DFT results

DFT-PBEsol predicts that SrCa5Se6 (C2/m, #12) has a minimum optical phonon frequency ω_min at the Γ point (imaginary modes negative) of 97.77 cm^-1, an average ε∞ of 5.766, a directionally averaged lattice thermal conductivity κL at 300 K of 7.754 W/m-K, a directionally averaged lattice thermal conductivity at 300 K without isotope scattering of 8.082 W/m-K and a directionally averaged long-wavelength refractive index of 2.401. r²SCAN+rVV10 gives RuBr3 (C2/m) a magnetic moment of 0.2 μB/atom. HSEsol gives MgRu2Al3 (P4/mmm) a computed band-gap energy of 0.0 eV. TPSS gives TiRh (Cmmm) a ΔEf of -0.7 eV/atom. Measurements on TiRh (phase not stated) find a formation enthalpy of -143 kJ/mol, or -0.741 eV/atom (calorimetry at 1400 K, high-temperature mixing calorimetry). DFT-PBEsol predicts that Mg2ScZn (F-43m) has a C44 of 55.53 GPa, an isotropically averaged Drude plasma energy of 4.722 eV, a directionally averaged resistivity–mean free path product of 13.49 10⁻¹⁶ Ω m², a Poisson's ratio νH in the Hill approximation of 0.240, a longitudinal acoustic velocity (polycrystalline average) of 5.482 km/s and a polycrystalline shear wave velocity of 3.206 km/s. DFT-HSE06 predicts that bcc V ([111] axis strained uniaxially by -1.5%) has a computed band-gap energy of 0.0 eV. Experiment gives unstrained V (Im-3m) a band gap of 0 eV (a metal, no gap). DFT (LDA) predicts that Mg3Mn3Se4Te2 (P3m1, #156) (remark: not the ground state) has a largest on-site spin moment of 4.282 Bohr magnetons. MACE-MPA-0 (machine-learned potential) gives Y2MnRe3Al4C2 (Fmmm, #69) a G_Hill of 72.25 GPa, a VRH-averaged elastic modulus E of 189.9 GPa, a Poisson's ratio νH in the Hill approximation of 0.314, a longitudinal acoustic velocity (polycrystalline average) of 5.675 km/s, a polycrystalline shear wave velocity of 2.952 km/s and a Debye temperature from elastic wave velocities of 395.2 K. WC gives MgCd5S4Te2 (Cm, #8) a CBM effective mass of 0.12 m0. PET-OMat-S (machine-learned potential) gives Na4AgI5 (Immm, #71) a V/N of 34 Å^3/atom. DFT-PBEsol gives Rb4KH5 (R-3m) (-1% biaxial strain in the (0001) plane) an elastic strain energy of 0.420 meV atom⁻¹ and an average in-plane normal stress (+ tensile, − compressive) of -0.270 GPa. vdW-DF2 predicts that Ta2WVP4 (P-6m2, #187) has a DOS near EF (about ±0.2 eV) of 0.416 states/eV per atom. AM05 gives rock-salt ZrN (Fm-3m, #225) ([111] axis strained uniaxially by +3%) a V/N of 12 Å^3/atom. In experiments on unstrained ZrN (Fm-3m), the volume is 11.99 Å³/atom (diffraction). DFT-HSE06 predicts that Mg3Ir2RhSn3 (P-62m) (on the lattice of Mg3Ir2RhGa3) has a DOS near EF (about ±0.2 eV) of 0.281 states/eV per atom. EAM (force field) predicts that W5Au (Cmmm, #65) has a G_Hill of 115.3 GPa, a VRH-averaged elastic modulus E of 302.4 GPa, a Poisson's ratio νH in the Hill approximation of 0.311, a longitudinal acoustic velocity (polycrystalline average) of 4.737 km/s, a polycrystalline shear wave velocity of 2.481 km/s and a Debye temperature from elastic wave velocities of 324.6 K. DFT-HSE06 predicts that MnPt5 (Cmmm, #65) ((010) biaxial strain, ε = +2%) has a DOS near EF (about ±0.2 eV) of 0.436 states/eV per atom, a spin polarisation of the electronic states near the Fermi level of 9.08 %, a largest on-site spin moment of 4.363 Bohr magnetons, an elastic strain energy of 8.424 meV atom⁻¹ and an average in-plane normal stress (+ tensile, − compressive) of 4.540 GPa. LC-ωPBE gives Pb3SeTe2 (Immm, #71) (+2% biaxial (001) strain at constant perpendicular cell length) a computed band-gap energy of 4.4 eV. DFT-HSE06 gives NbNi2 (Cmcm, #63) ((001) biaxial strain, ε = +0.8%) a computed band-gap energy of 0.0 eV. PBEsol+SOC predicts that Ni5Au (P4/mmm, #123) has a magnetic moment of 0.5 μB/atom. DFT (LDA) predicts that ScZr2HgN (P4/mmm, #123) has a minimum optical phonon frequency ω_min at the Γ point (imaginary modes negative) of 104.5 cm^-1. DFT (LDA) gives LaYGaGe (Amm2, #38) a DOS near EF (about ±0.2 eV) of 0.805 states/eV per atom and an avg. Fermi velocity vF of 2.627 10⁵ m/s. TPSS predicts that SrAu2Ge2 (I4/mmm) has a DOS near EF (about ±0.2 eV) of 0.460 states/eV per atom. DFT-r2SCAN predicts that MgScCu (I4mm, #107) has a DOS near EF (about ±0.2 eV) of 0.617 states/eV per atom, an avg. Fermi velocity vF of 5.441 10⁵ m/s, an isotropically averaged Drude plasma energy of 5.426 eV, an ωp (basal plane) of 5.408 eV, a Drude plasma frequency for light polarized along c of 5.461 eV and a directionally averaged resistivity–mean free path product of 10.03 10⁻¹⁶ Ω m². DFT (LDA) gives Ti2AgPdGa2 (P-6m2, #187) (at a pressure of 12 GPa) a V/N of 14 Å^3/atom. DFT-HSE06 gives CuAlBr4 (I-4, #82) (remark: without LO-TO splitting) a highest optical phonon frequency at Γ of 389 cm^-1. DFT-PBEsol predicts that Na2La4Ta2S11O (P1, #1) (at a pressure of 6 GPa) (remark: doubtful) has an εs of 26. DFT-PBEsol predicts that Ta2Hf2GeSi (P4mm) has a ΔEf of -0.3 eV/atom. r²SCAN+D3(BJ) predicts that Bi2Se2IBr (Pm, #6) (uniaxial strain ∥ [001]: +2.4%, transverse dimensions constant) has a computed direct band gap of 1.821 eV. DFT-r2SCAN predicts that Co3CuAl2 (P4mm, #99) ((001) biaxial strain, ε = -1.5%) has a DOS near EF (about ±0.2 eV) of 0.542 states/eV per atom, a spin polarisation of the electronic states near the Fermi level of -34.76 %, a largest on-site spin moment of 1.749 Bohr magnetons, an elastic strain energy of -1.575 meV atom⁻¹ and an average in-plane normal stress (+ tensile, − compressive) of -2.352 GPa. DFT-r2SCAN predicts that MoAu6Al (P4/mmm, #123) (remark: not the ground state) has a calculated density of 15.69 g/cm³, a mean nearest-neighbour distance of 2.851 angstrom, a cell parameter a of 4.212 angstrom, a lattice constant c of 7.782 angstrom and a ⟨dNN⟩ (Au site, 12-fold coordination) of 2.904 angstrom. SevenNet-l3i5 (machine-learned potential) gives Al3N2As (P3m1) (remark: doubtful: it relaxed to a cell whose proportions differ from the given one's by over 8%) a minimum optical phonon frequency ω_min at the Γ point (imaginary modes negative) of 30.34 cm^-1. SOGGA11 gives Hf4ZnGaN2 (P-6m2, #187) a V/N of 16 Å^3/atom.